Calculated properties

formula & symmetry & system & theory & remark & highest Γ-point phonon frequency [cm^-1] & expt. \\
\hline
ordered Si$_{0.375}$Ge$_{0.625}$ & P-43m & -1% biaxial strain in the (001) plane & CHGNet 0.3.0 (machine-learned potential) & without LO-TO splitting & 254 & - \\
MgSiO$_3$ & C2/m & +1.5% uniaxial strain along [010] & rigid-ion Morse (force field) & without LO-TO splitting & 919 & unstrained MgSiO3 (R-3): highest zone-centre phonon 802 cm⁻¹ (powder, 293 K, Raman spectroscopy) \\
Ge$_2$Si & Imm2 & at 2 GPa & Tersoff (force field) & without LO-TO splitting & 457 & - \\
ScInAl$_2$N$_4$ & P-42m & on the lattice of ScGaAl2N4 & PBEsol & without LO-TO splitting & 716 & - \\
CoPdNi & P3m1 & - & EAM (force field) & without LO-TO splitting & 263 & - \\
ordered Cd$_{0.5}$Hg$_{0.5}$Te & P3m1 & - & PBEsol & without LO-TO splitting & 142 & - \\
Te$_3$MoO$_{12}$ & Im-3m & - & MACE-MPA-0 (machine-learned potential) & without LO-TO splitting & 881 & - \\
FeB-type TiSi & - & +1.5% uniaxial strain along [010] & PBE & without LO-TO splitting & 437 & - \\
SnPbGe$_2$ & Pmm2 & - & PBEsol & without LO-TO splitting & 220 & - \\
SnSe & - & free-standing 2D crystal, +2.4% biaxial strain in its plane & r2SCAN & without LO-TO splitting & 210 & - \\
ordered Cd$_{0.5}$Hg$_{0.5}$S & Pmn2$_1$ & - & MACE-MPA-0+D3(BJ) (machine-learned potential) & without LO-TO splitting & 274 & - \\
WS$_3$ & Pm-3m & +4.5% biaxial strain in the (001) plane & PBEsol & without LO-TO splitting & 390 & - \\